Calculated properties

The (010) surface of W2CoNi [C2/m] (6.9 Å film) was studied in r2SCAN meta-GGA (remark: doubtful), where its work function φ equals 4.09 eV. the In1 Y8 Zn2(1 1 0) surface [C2/m] (14.4 Å thin film) was studied in DFT (PBEsol), where its work function φ equals 2.96 eV. Within MS1, the (100) surface of W2RuNi [I4/mmm] (5.7 Å film) is found to have a work function φ of 4.47 eV. the Ba3 Sr1(1 0 0) surface [C2/m] (12.2 Å thin film) was studied in r²SCAN+D3(BJ)+SOC, where its work function φ equals 2.29 eV. the Ni1 Pt2(0 0 1) surface [I41/amd] (11.4 Å thin film) was studied in r²SCAN+rVV10, where its work function φ equals 5.49 eV. Within r2SCAN meta-GGA, the Pu2 Rh9 Ta1(0001) surface [P-3m1] (6.8 Å thin film) is found to have a work function φ of 3.94 eV. Experimentally, VSe2 (P-3m1) has a work function of 5 eV (film, 1 layer, 300 K, synchrotron photoemission). Within DFT-LDA, a 2D form of vanadium diselenide [P63/mmc] (4-layer-thick film) (remark: doubtful) is found to have a work function φ of 5.87 eV. the Au1 Pt1 W1(1 0 1) surface [P4/nmm] (8.1 Å thin film) was studied in r²SCAN+rVV10, where its work function φ equals 5.16 eV. Within r2SCAN meta-GGA, the FeB-type hafnium monosilicide(0 0 1) surface (7.8 Å thin film) is found to have a work function φ of 4.08 eV. the Fe4 Mn1(0 1 0) surface [Fmmm] (5.9 Å thin film) was studied in DFT (PBEsol) (remark: doubtful), where its work function φ equals 5.02 eV. The (110) surface of TiVCrMn [F-43m] (6.2 Å film) was studied in DFT (PBEsol) (remark: doubtful), where its work function φ equals 4.74 eV. The (001) surface of Zr8Au [I4/mmm] (6.3 Å film) was studied in DFT (PBEsol), where its work function φ equals 3.76 eV. Within HISS+SOC, the (10-10) surface of LaScNiP2 [P63mc] (13.8 Å film) (remark: doubtful: this k-mesh is coarse for a metal) is found to have a work function φ of 3.35 eV. Within HISS, the Bi1 C2 Sn1 Y4(11-20) surface [P-6m2] (9.0 Å thin film) is found to have a work function φ of 2.59 eV. Within r2SCAN meta-GGA, the (10-11) surface of Ni2CuSn4 [R-3m] (10.7 Å film) is found to have a work function φ of 4.47 eV. the Mg1 Sc4 Y5(1 1 0) surface [P4/mmm] (9.7 Å thin film) was studied in r2SCAN meta-GGA, where its work function φ equals 2.89 eV. Within r2SCAN meta-GGA, the Mg1 Mo1 Ti2(1 1 0) surface [P4/mmm] (11.4 Å thin film) is found to have a work function φ of 4.27 eV. the Al1 C2 In1 V4(11-20) surface [P-6m2] (7.3 Å thin film) was studied in HSE06 hybrid DFT, where its work function φ equals 3.78 eV. the Al1 F6 K2(10-10) surface [P-3m1] (9.7 Å thin film) was studied in HISS, where its work function φ equals 9.30 eV. Within DFT (PBEsol), the Ag1 Hf1 Nb1(1 0 0) surface [P4/nmm] (5.1 Å thin film) is found to have a work function φ of 3.75 eV. Within r2SCAN meta-GGA, the Co1 Sc5(1 0 0) surface [C2/m] (5.1 Å thin film) is found to have a work function φ of 3.44 eV. A (111) slab of Fe1 Ga6 Y2 (thickness: approx. 15 Å, indexing: ordered cell, substitution: Al for outermost Ga) was studied in SOGGA, where its work function φ equals 4.28 eV. the Ga5 Rh6 Sc1(0 1 0) surface [Cmmm] (6.4 Å thin film) was studied in HSE06 hybrid DFT, where its work function φ equals 4.67 eV. the Pd4 V1 W1(1 1 0) surface [P4/mmm] (3.9 Å thin film) was studied in DFT (PBEsol), where its work function φ equals 4.75 eV.